Computed values

Q: What does DFT-r2SCAN give for FeCu₂Al₇ (space group P4/mnc)?
A: The E_form is -0.21 eV atom⁻¹.

In the lab, TiO2 (P42/mnm) shows a volume of 10.41 Å³/atom (diffraction).
Task: estimate the r²SCAN+rVV10 result for TiO₂ (space group Pm3̄m).
Answer: volume 13.5 Å3/atom

Q: What does DFT-r2SCAN give for a (101̄1)-oriented Ba₂₃HgSb₈(BO₃)₈ surface (space group P3m1)?
A: The surface energy σ is 0.65 J m⁻².

Q: What does DFT-r2SCAN give for Nb₄Re (space group I4/m)?
A: The volume is 17.2 Å3/atom.

Q: What does DFT-r2SCAN give for Ti4GaGe3Sb3Te (space group P4/nmm)?
A: The volume is 19.0 Å3/atom.

Task: estimate the DFT-r2SCAN result for Pb2TiOF6 (space group C2/m).
Answer: net magnetic moment μ 0.00 μB per atom

Q: What does r²SCAN+rVV10 give for Sr₅Pt₂Ag₂Sb₄Cl₂ (space group R3̄m)?
A: The E_form is -1.32 eV atom⁻¹.

Task: estimate the DFT-r2SCAN result for GdV₃O₆ (space group C2/m).
Answer: E_form -2.90 eV atom⁻¹

Task: estimate the r²SCAN+rVV10 result for the (110) surface of NiSeS (space group Pmn21).
Answer: ionization energy 5.14 eV

Q: What does DFT-r2SCAN give for CaLaCu₃Si (space group Cmmm)?
A: The shear modulus G is 24 GPa and the elastic modulus is 65 GPa.

Q: What does r²SCAN+rVV10 give for In₂Se₅ (space group Cc)?
A: The density is 5.35 g/cm^3, the ΔE vs. competing phases is 19 meV atom⁻¹ and the atomization energy per atom is 3.15 eV atom⁻¹.

Task: estimate the r²SCAN+U result for 4H-SrMnO3 (space group P63/mmc).
Answer: E_form -2.55 eV atom⁻¹

Q: What does DFT-r2SCAN give for a (100)-oriented ordered IrGe₀.₅Si₀.₅ surface (space group P2₁/c)?
A: The surface energy σ is 1.42 J m⁻².

Q: What does the study of adsorption in HSE06 (starting from r²SCAN's structures) give for the (100) surface of LiMg4RhF12 (space group I41md)?
A: The CO adsorption energy (HSE06) is -2.30 eV.

Q: What does DFT-r2SCAN give for a (001)-oriented MgSi₂O₅ surface (space group Cmme) (remark: may be polar)?
A: The surface energy σ is 2.95 J m⁻².

Q: What does r²SCAN+rVV10 give for interstitial H in BeAl2SnAs4 (space group Pmn21) (remark: may include the filling of a band)?
A: The H binding energy (one added atom) is -1.66 eV.

Q: What does r²SCAN+rVV10 give for Zr3TiO (space group Pm-3m)?
A: The shear modulus G is 77 GPa and the elastic modulus is 195 GPa.

Q: What does DFT-r2SCAN give for Lu₂MgPtO₆ (space group P2₁/c)?
A: The net magnetic moment μ is 0.00 μB per atom.

Task: estimate the DFT-HSE06 result for Bi₂Hf₂₄Zr₁₁Ge₁₁O₉₆ (space group Imm2).
Answer: calculated E_gap 2.19 eV

Q: What does DFT-r2SCAN give for the (12-30) surface of Zr3N4 (space group P63/m)?
A: The surface energy σ is 1.25 J m⁻².

Task: estimate the DFT-r2SCAN result for KTi₅O₈ (space group Cm).
Answer: site magnetic moment (max.) 0.65 μB, saturation magnetization 0.14 T and magnitude of the spin polarisation P at the Fermi energy 97 %

Task: estimate the DFT-r2SCAN result for a hydrogen interstitial defect in OsBeSi (space group I4mm).
Answer: H binding energy (one added atom) -1.51 eV, V(host + one H atom) − V(host) 3.0 Å^3 and net cell magnetic moment change ΔM for one added H atom 0.00 μB

Q: What does DFT-r2SCAN give for Sr₃Al₂F₁₂ (space group Ia3̄d)?
A: The E_form is -4.03 eV atom⁻¹.

Task: estimate the DFT-r2SCAN result for Tc₂CoRu (space group Cmcm).
Answer: bulk modulus B 324 GPa